How well do first-principles methods describe Sc3Ga2 (I4/mcm)?

Volume
- calculated, DFT-r2SCAN: 20.32 Å³/atom
- measured: 20.35 Å³/atom (diffraction)